Pt4Cd (R-3m) by PET-OMAD-S (machine-learned potential) → G_VRH 47.98 GPa, VRH Young's modulus 134.1 GPa, C11 290.8 GPa, C12 174.9 GPa, C13 180.6 GPa, C33 313.8 GPa
D03 Fe3Si by DFT-r2SCAN → average volume per atom 11.1 Å³/atom; vs experimental value: volume = 11.24 Å³/atom (diffraction)
H4SnNCl3 (R3), pressurized to 1.5 GPa by r2SCAN+D3(BJ) → theoretical Eg 1.68 eV
Mn5Pb (Cmmm) by DFT-PBEsol → E_form 0.27 eV/atom
Ta (Im-3m), -1% biaxial strain parallel to (111) by DFT-r2SCAN → basal-plane ρλ 4.311 10⁻¹⁶ Ω m², out-of-plane (c-axis) ρλ product 4.262 10⁻¹⁶ Ω m², energy difference ΔE with respect to the unstrained lattice 3.069 meV atom⁻¹, mean in-plane normal stress in the tension-positive convention -2.969 GPa
CaCdO2 (P4/mmm) by DFT-HSE06 (remark: without LO-TO splitting) → maximum zone-center phonon frequency (no LO-TO splitting) 410 cm-1
Rb6OTe2 (Fm-3m) by DFT (LDA) → harmonic average of the effective mass of holes over crystal directions 0.509 m_e
Fe4Ir (I4/m) by DFT-PBEsol → transverse wave speed cT in a polycrystalline solid 2.982 km/s, ΘD (elastic) 435.1 K